{"compound": "triclinic Co2CuPtAl4", "space_group": "P1", "system": "+1.6% uniaxial strain parallel to [001]", "method": "PET-OMAD-S (machine-learned potential)", "average volume per atom [Å^3/atom]": 12.8}
{"compound": "monoclinic In3GaSe4", "space_group": "Pm", "system": "-2.4% uniaxial strain parallel to [100]", "method": "PET-OMat-S+D3(BJ) (machine-learned potential)", "average volume per atom [Å^3/atom]": 27.8}
{"compound": "trigonal In2Al4N3Sb3", "space_group": "P3m1", "system": "under an applied pressure of 4 GPa", "method": "rVV10", "average volume per atom [Å^3/atom]": 18.7}
{"compound": "tetragonal MgZnO2", "space_group": "P-4m2", "method": "PET-OMat-S (machine-learned potential)", "average volume per atom [Å^3/atom]": 12.3}
{"compound": "orthorhombic Rb2SrSnIBr5", "space_group": "Pmmm", "system": "under an applied pressure of 2 GPa", "method": "PBE", "average volume per atom [Å^3/atom]": 39.8}
{"compound": "rhombohedral Cd5Zn2S7", "space_group": "R3m", "method": "PBEsol", "average volume per atom [Å^3/atom]": 23.2}
{"compound": "rock-salt ZrN", "space_group": "Fm-3m", "method": "revPBE", "average volume per atom [Å^3/atom]": 12.3, "experiment": "volume = 11.99 Å³/atom (diffraction)"}
{"compound": "tetragonal TiInP2", "space_group": "P4/mmm", "method": "SevenNet-l3i5 (machine-learned potential)", "average volume per atom [Å^3/atom]": 18.6}
{"compound": "orthorhombic Mg2TlGaI8", "space_group": "Cmmm", "method": "SevenNet-0 (machine-learned potential)", "remark": "doubtful: it relaxed to a cell whose proportions differ from the given one's by over 8%", "average volume per atom [Å^3/atom]": 40.7}
{"compound": "trigonal Ru6Ir", "space_group": "P-3m1", "system": "biaxial ε∥ = -0.8%, (10-10) plane", "method": "GFN1-xTB (tight binding)", "average volume per atom [Å^3/atom]": 14.1}
{"compound": "orthorhombic In2AlAsSb2", "space_group": "F222", "system": "biaxial ε∥ = -1.5%, (001) plane", "method": "PBEsol", "average volume per atom [Å^3/atom]": 23.5}
{"compound": "BaAl4", "space_group": "I4/mmm", "method": "PET-MAD-S 1.6 (machine-learned potential)", "average volume per atom [Å^3/atom]": 23.6}